DFT results

According to HSE06, Li3PSe4 (Pmn21) (-1.6% biaxial strain in the (010) plane) has a volume of 22.8 Å³/atom.
According to PET-OMat-S (machine-learned potential), ZrPd2Ge3 (I4/mmm) has a volume of 18.1 Å³/atom.
According to PET-OMat-S (machine-learned potential), HfPSe (Immm) has a volume of 19.1 Å³/atom.
At the PBEsol level, alpha-TeO2 (P4_12_12) shows a volume of 14.4 Å³/atom. Measurements on it find a volume of 14.70 Å³/atom (diffraction).
At the GFN1-xTB (tight binding) level, WSSe (P3m1) (remark: doubtful: it relaxed to a cell whose proportions differ from the given one's by over 8%) shows a volume of 17.7 Å³/atom.
According to HSE06, Ag2AsOF5 (Imm2) (biaxially strained by -2% in the (001) plane) has a volume of 17.6 Å³/atom.
At the HSE06 level, Rh4Sb4SeS3 (R3) (biaxially strained by +1.5% in the (0001) plane) shows a volume of 18.9 Å³/atom.
According to PBEsol, Pd8SbP2 (C2/m) has a volume of 15.0 Å³/atom.
At the rev-vdW-DF2 level, S (P21/c) shows a volume of 24.9 Å³/atom. Experiment gives S (Fddd) a volume of 25.76 Å³/atom (298 K, diffraction).
At the EAM (force field) level, FeCoPd6 (P4/mmm) (at 5 GPa) shows a volume of 13.7 Å³/atom.
At the HSE06 level, AgCd2AlS4 (I-42m) shows a volume of 23.4 Å³/atom.
At the PBEsol level, Ag2Cu2O3 (I4_1/amd) (remark: doubtful) shows a volume of 13.0 Å³/atom. Experiment gives it a volume of 13.22 Å³/atom (diffraction).